DFT results

tetragonal Cs₂AuScI₆ in P4/mmm by DFT-PBE => calculated band gap 0.00 eV
monoclinic indium(II) telluride (InTe) in C2/m by HSE06@PBE (remark: doubtful: the step to a band edge, which was taken from another method's bands, may not hold here) => calculated band gap 0.47 eV; vs measured: InTe (I4/mcm): band gap = 0.22 eV (polycrystal, optical absorption)
tetragonal BST 50/50 (BaSrTi₂O₆) in P4mm by SCAN => calculated band gap 2.25 eV; vs measured: Ba0.5Sr0.5TiO3 (alloy, Pm-3m): optical gap = 3.2 eV (film, spin-coated at 8000 rpm on Si, annealed at 850 C, Tauc plot from reflectance)
HgMgSe2 in R3m by PBE0 => calculated band gap 1.76 eV
rhombohedral MgZnO₂ in R-3m by PBEsol+D3 => calculated band gap 2.42 eV; vs measured: MgZnO2 (alloy, P63mc): band gap = 4.5 eV (film)
trigonal Ga₃P₂As in P3m1 by HSE06@PBE => calculated band gap 2.04 eV
monoclinic Ga₂AlPAs₂ in Pm, -1% (001) biaxial strain by HSE06@PBE => calculated band gap 1.80 eV
CuPt-ordered InGaP₂ in R3m by GW (G₀W₀@PBE) => calculated band gap 1.46 eV; vs measured: band gap = 1.8 eV (CuPt-ordered, 298 K, spontaneously ordered sample, approximate value)
tetragonal SrPbZr₂O₆ in I4mm, same cell size and shape as SrPbTi₂O₆ by DFT-PBE => calculated band gap 3.24 eV
Rb2TiF6 in P-3m1, on the lattice of Rb2HfF6 by AM05 => calculated band gap 4.85 eV
marcasite ruthenium diphosphide, +3% uniaxial deformation along [100], cell otherwise fixed by GW (G₀W₀@PBE) => calculated band gap 0.79 eV; vs measured: unstrained RuP2 (Pnnm): band gap = 1.0 eV (powder, 300 K, handbook value)
rhombohedral Ga₂SeS in R3m by PBE+D3(BJ) => calculated band gap 1.14 eV